First-principles data

Task: estimate the DFT-LDA result for GaPb2Sn2 (space group P2/c).
Answer: calculated band gap 0.00 eV

Task: estimate the r2SCAN meta-GGA result for Cl substituting for O in calcite-type InBO3 (1 in 24).
Answer: lattice constant a 4.915 Å, lattice constant c 15.86 Å, mean distance from the doped site to its nearest neighbour 1.852 Å and change in volume per atom 5.298 %

Task: estimate the DFT-LDA result for Sb substituting for S in MoSSe (space group P-6m2) (1 in 8).
Answer: calculated widest gap near the Fermi level 0.433 eV and calculated gap between filled and empty levels 0.000 eV
Measurements on MoSSe (Janus 1H monolayer, P3m1) find an optical gap of 1.75 eV (monolayer, 77 K, photoluminescence).

Task: estimate the DFT (PBE) result for Hf2ZrTiO8 (space group C2/m).
Answer: calculated widest gap near the Fermi level 2.458 eV and calculated gap between filled and empty levels 2.458 eV

Q: What does PBE+D3(BJ) give for PdS2 (space group Pbca)?
A: The lattice constant a is 5.516 Å, the lattice constant b is 5.580 Å and the lattice constant c is 7.084 Å.
Experiment gives it a = 5.46, b = 5.541, c = 7.531 Å (powder, on the paper's own axes).

Q: What does MACE-MPA-0 (machine-learned potential) give for In substituting for Al (next to 4 Ag and 8 Al) in AgAl3 (space group Cmmm) (1 in 24)?
A: The substitution energy is 0.46 eV.

Task: estimate the PET-OMat-S (machine-learned potential) result for orthorhombic Ni3Sb.
Answer: volume 12.9 Å³ per atom
When it is measured, the volume is 13.02 Å³/atom (diffraction).

Q: What does PET-MAD-S 1.6 (machine-learned potential) give for neutral Se on the S site in TiSSe (space group P-3m1) (24-atom cell, from the pure elements) (remark: doubtful: it includes the strain energy of another functional's geometry)?
A: The formation energy is 0.44 eV.